When Ga₂PAs (P-4m2) (+1% biaxial strain parallel to (100)) is calculated with HSE06@PBE, the calculated smallest direct gap is 1.752 eV. In the lab, GaP0.5As0.5 (alloy, F-43m) shows a smallest direct gap of 2.04 eV (polycrystal, 1e+17 carriers per cm³, 300 K, electroreflectance). When zircon-type LuPO₄ (I4₁/amd) is calculated with PBEsol (remark: without LO-TO splitting), the highest zone-center phonon is 1041 cm-1. In experiments on LuPO4 (I41/amd), the highest zone-centre phonon is 1067 cm⁻¹ (295 K, micro-Raman). When Li₄GeCS₆ (Cm) is calculated with PBE, the mean distance from the Li site to its first shell of neighbours is 2.452 Å. When CdZnS2 (Cm) is calculated with PBEsol, the calculated smallest direct gap is 1.378 eV. When stishovite (SiO2) (P42/mnm) is calculated with revTPSS, the calculated smallest direct gap is 5.053 eV. Experimentally, SiO2 (P42/mnm) has an optical gap of 8.75 eV (single crystal, 290 K, optical absorption threshold). We ran revPBE on Fe₃MnPt₃Ni₅ (Pmmm) and found that its density of states within about 0.4 eV of the Fermi level is 0.906 states/eV per atom, its spin polarisation near the Fermi level is -47.54 % and its largest spin moment on one atom is 3.388 μB. We ran PET-OMAD-S (machine-learned potential) on B2AsSb (P3m1) (-0.8% biaxial strain in the (0001) plane) and found that its energy relative to the unstrained cell is 1.701 meV/atom and its mean in-plane stress, positive in tension is -2.170 GPa. When LuPdZnAl (F-43m) is calculated with PBE, the volume is 17.5 Å³/atom. We ran r2SCAN on CsYCrO₄ (Pbcm) and found that its largest spin moment on one atom is 2.010 μB. We ran PET-MAD-S 1.6 (machine-learned potential) on cubic AlF₃ (remark: without LO-TO splitting) and found that its highest zone-center phonon is 668 cm-1. We ran PBE on TaRuN₂ (P-6) and found that its formation energy is -0.32 eV/atom. We ran WC on rhombohedral BaTiO₃ (R3m) (+3% biaxial strain parallel to (0001)) and found that its energy relative to the unstrained cell is 20.63 meV/atom and its mean in-plane stress, positive in tension is 8.343 GPa. When SnTi₃Te₈ (P-4) is calculated with PBEsol, the lowest optical phonon at the zone centre (negative if imaginary) is -79.23 cm⁻¹. When PtCu₂Al₃ (P4/mmm) is calculated with r2SCAN, the density of states within about 0.2 eV of the Fermi level is 0.249 states/eV per atom. We ran PBE+D3 on CuAu-ordered InGaP2 (P-4m2) and found that its volume is 23.3 Å³/atom. When CrF₃ (R-3c) is calculated with r2SCAN, the hole mass (harmonic mean over directions) is 3.664 m_e and the largest spin moment on one atom is 2.867 μB. In experiments on it, the ordered moment is 3 μB (for Cr, 4.2 K).